DFT results

Calculations on Ca2NiAu3Ga4 [#115] (+1.2% equibiaxial strain in (100)) with GGA-PBEsol yield an average volume per atom of 19.1 Å3/atom. With GGA-PBEsol, we obtain for CsMnVF6 [#149] an average volume per atom of 18.4 Å3/atom. With GGA-PBEsol, we obtain for Ti4Mo3 [#8] an average volume per atom of 15.7 Å3/atom. With GGA-PBEsol, we obtain for RuCo2Ni [Cm] (+3% biaxial strain in the (010) plane) an average volume per atom of 11.6 Å3/atom. With GGA-PBEsol, we obtain for CoCu3Al6 [P3m1] (-0.5% uniaxial strain along [1-100]) an average volume per atom of 14.1 Å3/atom. With GGA-PBEsol, we obtain for Sc2Pd4ZnIn [#12] (R-3m site ordering) an average volume per atom of 16.3 Å3/atom. Calculations on Cs3Li3As2 [#166] with r²SCAN yield an average volume per atom of 34.1 Å3/atom. Calculations on TiC [P63/mmc] (at 8 GPa) with r²SCAN yield an average volume per atom of 10.4 Å3/atom. In experiments on TiC (Fm-3m) at ambient pressure, the volume is 10.13 Å³/atom (diffraction).